Computed values

Crystal & Symmetry & Case & lab value & Method & Result \\
\hline
ordered Ta0.5Nb0.5C & No. 187 & neutral Ta monovacancy, 36-atom cell, chemical potentials of the pure elements & - & PBE & energy of formation 4.08 eV \\
NbAs & I41md & (100) surface, 6.9 Å film & - & r2SCAN & WF 4.69 eV \\
HfSe3TaTe & No. 6 & substitutional Cl on the Se site (site 4 of 6), 1-in-12 replacement & - & r²SCAN+D3(BJ) & lattice constant a 6.333 Å; b-axis lattice constant 3.643 Å; length of lattice vector c 12.76 Å; mean dopant–neighbour distance over the 3 closest atoms 2.635 Å; volume change per atom -0.347 % \\
Al2CuNi & No. 123 & (110) surface plane, 4.1 Å thin film & - & LDA & surface energy σ 1.62 J/m2 \\
BiSb3Se2Te4 & No. 8 & (010) surface plane, 4.2 Å thin film & - & r²SCAN+D4 & E_vac − E_CBM 3.45 eV \\
HfO6Pb2Sn & No. 99 & - & - & PBEsol & volume 13.9 A^3/atom \\
Al4Ga4InN10Y & No. 6 & - & - & r2SCAN & CBM effective mass 0.34 mₑ \\
CsNbO3 & Pm-3m & - & CsNbO3 (P21/c): volume = 18.67 Å³/atom (diffraction) & PBEsol & volume 13.8 A^3/atom \\